DFT results

PW91 predicts that hexagonal Al3C5Ta3 (space group P6_3/mmc, hexagonal) has a density of states within about 0.4 eV of the Fermi level of 0.261 states/eV per atom.
optB88-vdW predicts that Cs2NaYCl6 (space group Fm-3m) (on the lattice of Cs2NaLaCl6) (remark: doubtful) has a mean electron effective mass of 2.67 electron masses.
PBE gives NiAs-type CuSn (space group P6_3/mmc, hexagonal) a formation energy of -0.02 eV per atom.
PBEsol+D3 predicts that Sr3PbF8 (space group Pm-3m) has a calculated band gap of 5.21 eV.
HSE06@PBE gives tetragonal O6SbSr2Ta (space group I4/m, tetragonal) (on the lattice of Ca2SbTaO6) a calculated smallest direct gap of 2.716 eV.
PBE predicts that tetragonal Ba2O6SnTi (space group P4/mmm, tetragonal) (-1% biaxial strain in the (001) plane) has a lattice constant a of 4.078 Å, a lattice constant c of 8.255 Å, a density of 6.498 g/cm³, a mean distance to the nearest neighbour of 2.185 Å, a shortest distance from Ba to its first shell of neighbours of 2.855 Å and a longest distance from Ba to its first shell of neighbours of 2.948 Å.
vdW-DF2 gives rhombohedral FeCl2 (iron(II) chloride) (space group R-3m, rhombohedral) (+1.5% biaxial strain in the (0001) plane, other dimensions held) a net magnetic moment of 1.33 μB per atom. As measured, unstrained FeCl2 (R-3m) has a saturation moment per atom of 1.467 μB (single crystal, in a saturating field, 4.2 K, saturation magnetisation above the metamagnetic transition).
rev-vdW-DF2 predicts that CuBiNCl (space group R3m) has a formation energy of 0.11 eV per atom.
optB88-vdW predicts that hexagonal cesium magnesium trichloride (-4.5% biaxial strain in the (0001) plane) has a calculated smallest direct gap of 5.574 eV. Experimentally, unstrained CsMgCl3 (P63/mmc) has a band gap of 8.5 eV.
PBEsol predicts that monoclinic Nb2ReTi (space group P2/m, monoclinic) has a density of 10.77 g/cm³, a mean distance to the nearest neighbour of 2.699 Å, a lattice constant a of 2.802 Å, a lattice constant b of 4.518 Å, a lattice constant c of 5.220 Å and a β of the conventional cell of 101.6 °.
PBE gives ScBi2AlO6 (space group R3) (+2% biaxial strain in the (0001) plane) a volume of 13.2 Å³ per atom.
BLYP predicts that MnFePd3Ni3 (space group Pmmm) (at 4.5 GPa) has a net magnetic moment of 1.18 μB per atom.
AM05 predicts that trigonal MoSe9W2 (space group P-3m1, trigonal) has a formation energy of 0.24 eV per atom.
PBE predicts that tetragonal AsGa3P2 (space group I-4m2, tetragonal) (on the lattice of In3P2As) has an elastic constant C44 of 31.94 GPa, a Poisson's ratio (Hill average) of -0.043, a longitudinal speed of sound in a polycrystal of 4.088 km/s, a transverse speed of sound in a polycrystal of 2.950 km/s and an elastic Debye temperature of 314.6 K.
MACE-MPA-0 (machine-learned potential) gives rhombohedral Al5P3Sb2 (space group R3m, rhombohedral) a volume of 23.9 Å³ per atom.
PBE+U gives orthorhombic BiF9MnTl4 (space group Pmc2_1, orthorhombic) a volume of 19.4 Å³ per atom.
PBEsol predicts that trigonal AlGa3N4 (space group P3m1, trigonal) (-0.8% uniaxial strain along [0001]) has a mean transverse strain of 0.162 %.
WC gives RuRhGa2 (space group Fm-3m) (on the lattice of RuCoGa2) a density of states within about 0.2 eV of the Fermi level of 0.254 states/eV per atom and a mean Fermi velocity of 8.482 10⁵ m/s.
GFN1-xTB (tight binding) predicts that trigonal Ge15Si (space group P3m1, trigonal) (-2.4% biaxial strain in the (0001) plane) has a calculated band gap of 0.00 eV.
HSE06 gives rhombohedral C5Si4Zr (space group R3m, rhombohedral) (on the lattice of GeSi4C5) a calculated smallest direct gap of 1.219 eV.
SevenNet-0 (machine-learned potential) gives tetragonal O6PbSr2Zr (space group P4/mmm, tetragonal) a volume of 15.2 Å³ per atom.
PET-OMAD-S (machine-learned potential) predicts that trigonal C2GeSi2Sn (space group P3m1, trigonal) has a shear modulus (Hill average) of 63.49 GPa, a Young's modulus (Hill average) of 162.0 GPa, an elastic constant C11 of 198.3 GPa, an elastic constant C12 of 78.03 GPa, an elastic constant C13 of 66.80 GPa and an elastic constant C33 of 272.6 GPa.
PBEsol predicts that orthorhombic BiGaZr2 (space group Amm2, orthorhombic) has a lattice constant a of 4.074 Å, a lattice constant b of 3.918 Å, a lattice constant c of 10.75 Å, a density of 8.922 g/cm³, a mean distance to the nearest neighbour of 2.748 Å and a shortest distance from Ga to its first shell of neighbours of 2.639 Å.
PBEsol gives orthorhombic TiSiO4 (titanium orthosilicate) (space group Cmmm, orthorhombic) a calculated smallest direct gap of 1.087 eV.
rev-vdW-DF2 gives Pd2Se3S (space group P21) (-1% uniaxial strain along [010]) a lattice constant a of 5.767 Å, a lattice constant b of 5.816 Å, a lattice constant c of 7.492 Å, a density of 6.368 g/cm³, a mean distance to the nearest neighbour of 2.353 Å and a shortest distance from S to its first shell of neighbours of 2.278 Å.
PBEsol gives orthorhombic MoO12W3 (space group Pmm2, orthorhombic) (-0.75% biaxial strain in the (100) plane) (remark: doubtful) a hole mass (harmonic mean over directions) of 1.638 m_e.
PBE gives tetragonal AlAuMn2 (space group P4/mmm, tetragonal) (on the lattice of Mn2AuZn) a net magnetic moment of 0.00 μB per atom.
PBEsol gives pyrochlore bismuth pyrostannate (at 1.5 GPa) a volume of 13.5 Å³ per atom.
GFN1-xTB (tight binding) gives orthorhombic C4Ti2VZr (space group Pmmm, orthorhombic) a shear modulus (Hill average) of 127.0 GPa, a Young's modulus (Hill average) of 325.6 GPa, a Poisson's ratio (Hill average) of 0.281, a longitudinal speed of sound in a polycrystal of 8.348 km/s, a transverse speed of sound in a polycrystal of 4.604 km/s and an elastic Debye temperature of 711.3 K.
PBE predicts that Pd4Se (space group P-421c) (+1% uniaxial strain along [001]) has a volume of 16.2 Å³ per atom.
r2SCAN predicts that cubic Ni3Pd (space group Fm-3m, cubic) has a density of states within about 0.2 eV of the Fermi level of 1.033 states/eV per atom, a mean Fermi velocity of 3.590 10⁵ m/s, a spin polarisation near the Fermi level of -72.23 % and a largest spin moment on one atom of 0.770 μB.
PET-OMat-S (machine-learned potential) predicts that orthorhombic As2GeS2Te2 (space group Imm2, orthorhombic) has a formation energy of 0.04 eV per atom.